Computed values

We ran PBEsol on CuS2 in Pnnm, no. 58 and found that its volume is 15.8 Å³/atom. Experiment gives CuS2 (P21) a volume of 15.46 Å³/atom (293 K, diffraction).

When Pt2ZrSr in P4/mmm, no. 123 is calculated with r2SCAN, the volume is 21.8 Å³/atom.

When Ni8MoCr in P4/m, no. 83 is calculated with r2SCAN, the volume is 10.9 Å³/atom.

When CuZn2GaS4 in I-4 is calculated with HISS, the volume is 19.1 Å³/atom. In experiments on CuZn2GaS4 (I-42m), the volume is 19.03 Å³/atom (299 K, diffraction).

When Al2Sc2YN5 in Cm, no. 8 is calculated with r2SCAN, the volume is 10.9 Å³/atom.

We ran r2SCAN+D3(BJ) on Bi2Se2IBr in Pm, no. 6 (+1.6% [001] uniaxial strain) and found that its volume is 34.1 Å³/atom.

When HfPt6Ga in P4/mmm is calculated with rev-vdW-DF2, the volume is 15.7 Å³/atom.

We ran HSE06 on PtBaSi3 in I4mm, no. 107 and found that its volume is 19.4 Å³/atom.

When AgZn5Au2La4 in Fmm2, no. 42 is calculated with PBEsol, the volume is 22.2 Å³/atom.

We ran BEEF-vdW on Sr3Cu2AgAs3 in R32 and found that its volume is 24.5 Å³/atom.

We ran PBEsol on Co3Ag3O4 in R-3m (remark: not the ground state; doubtful) and found that its volume is 13.7 Å³/atom.

When PtCo3Si4 in R3, no. 146 is calculated with LDA, the volume is 11.3 Å³/atom.

When Al3Ru2 in I4/mmm, no. 139 (+1% [100] uniaxial strain) is calculated with LDA, the volume is 13.3 Å³/atom.

We ran r2SCAN on Rh4ScMg in F-43m, no. 216 and found that its volume is 16.0 Å³/atom.

When GaAl2In2P4As in Imm2, no. 44 is calculated with PET-OMat-S+D3(BJ) (machine-learned potential), the volume is 22.6 Å³/atom.

We ran r2SCANh on Cd2OS in P3m1, no. 156 and found that its volume is 20.4 Å³/atom.

When GaMg2LiS4 in I-42m, no. 121 is calculated with PBEsol, the volume is 21.2 Å³/atom.

When Ca2BiSbO6 in C2/m is calculated with LDA, the volume is 13.8 Å³/atom.

When LaKSe2 in R-3m, no. 166 is calculated with HISS, the volume is 32.4 Å³/atom.

When BaMn2Bi2 in I4/mmm (at 0.5 GPa) is calculated with r2SCAN+rVV10, the volume is 29.0 Å³/atom.

When SnRh2Cr in I4/mmm, no. 139 (+2% [110] uniaxial strain) is calculated with optB86b-vdW, the volume is 15.1 Å³/atom.

When YScN2 in P2/m, no. 10 is calculated with PBEsol, the volume is 12.8 Å³/atom.

When Mo2RuCu in Fm-3m is calculated with r2SCAN, the volume is 14.3 Å³/atom.

We ran r2SCAN on LiIn3As2Te2 in P-4m2 and found that its volume is 30.7 Å³/atom.